PBEsol gives AgAs$_{3}$Cu$_{2}$Sr$_{3}$ (R32) an energy of formation of -0.8 eV/atom.
PET-OMat-S (machine-learned potential) gives ReRh$_{2}$ (Cmcm) (at 5 gigapascals) a volume of 14 Å³/atom.
optB86b-vdW gives GeN$_{4}$SiZn$_{2}$ (I$\bar{4}$2m) (-3% [001] uniaxial strain) a volume of 11 Å³/atom.
PBEsol gives SrCd2O3 (Immm) (remark: without LO-TO splitting) a top optical phonon of 553 cm-1.
PBEsol gives InMg$_{4}$Pd$_{3}$ (P4/mmm) a lowest optical phonon at the zone centre (negative if imaginary) of 67.91 cm⁻¹.
PBEsol gives ordered CaSe$_{0.5}$Te$_{0.5}$ (R3m) a volume of 38 Å³/atom.
HSE06 gives Hf2GeN4 (I-42d) (+2.4% uniaxial strain along [001]) a computed band gap of 2.8 eV.
HSE06 predicts that B$_{8}$CdTa$_{3}$ (P6/mmm) has a volume of 10 Å³/atom.
r2SCAN predicts that AgAs$_{2}$CuGa$_{4}$S$_{4}$ (C222) has an energy of formation of -0.6 eV/atom.
r2SCAN predicts that GeSSc$_{2}$ (R$\bar{3}$m) has a lowest optical phonon at the zone centre (negative if imaginary) of 183.5 cm⁻¹.
PBEsol gives GeSiC (P3m1) (-1% uniaxial strain along [0001]) a volume of 14 Å³/atom.
HSE06 gives Hf4S5Te3 (P3m1) (remark: doubtful: it includes the strain energy of another functional's geometry) an energy of formation of -1.4 eV/atom.
PBEsol gives CaWO4 (I41/a) a volume of 13 Å³/atom. In experiments on it, the volume is 13.02 Å³/atom (298 K, diffraction).
r2SCAN gives AsGaNSb (Pmn2$_{1}$) a mean electron mass of 0.30 m_e.
PBEsol predicts that IrPSe (Pmn2$_{1}$) has a lowest optical phonon at the zone centre (negative if imaginary) of 118.1 cm⁻¹, a mean electronic relative permittivity of 16.18, a mean lattice thermal conductivity at 300 K of 54.08 W/(m K), a mean lattice thermal conductivity at 300 K with a single isotope of each element of 56.23 W/(m K) and a long-wavelength refractive index (mean over directions) of 4.023.
HSEsol gives Ca$_{3}$GaO (Pm$\bar{3}$m) (under biaxial strain of +0.8% in the (001) plane) (remark: doubtful: the k-mesh, or the interpolation on it, may be too coarse) an energy relative to the unstrained cell of 1.095 meV/atom and a mean in-plane stress, positive in tension of 0.977 GPa.
MACE-MPA-0 (machine-learned potential) predicts that spinel Ga$_{2}$O$_{4}$Zn has a volume of 11 Å³/atom.
GLLB-SC predicts that SrSiAs2 (I-42d) has a hole mass (harmonic mean over directions) of 0.323 m_e.
HSE06 gives CLaN$_{2}$O$_{2}$Y (P3m1) (at 5 gigapascals) a volume of 15 Å³/atom.
LDA gives CoY$_{3}$Zn$_{2}$ (P4/mmm) a density of states within about 0.2 eV of the Fermi level of 0.911 states/eV per atom and a largest spin moment on one atom of 0.000 μB.
r2SCAN gives Hf$_{2}$NZn (P6$_{3}$/mmc) a lowest optical phonon at the zone centre (negative if imaginary) of 47.96 cm⁻¹.
rVV10 predicts that ordered SnS$_{0.5}$Se$_{1.5}$ (P$\bar{3}$m1) (cell parameters taken from Pt$_{2}$SSe$_{3}$) has a lowest optical phonon at the zone centre (negative if imaginary) of 62.22 cm⁻¹.
r2SCAN gives BaSn$_{2}$SrTe$_{4}$ (P2/m) a mean electron mass of 0.23 m_e.
PBEsol predicts that AgAl$_{3}$Ti (P3m1) (cell parameters taken from TiCuAl$_{3}$) has a resistivity times mean free path, ρλ (along c) of 7.518 10⁻¹⁶ Ω m².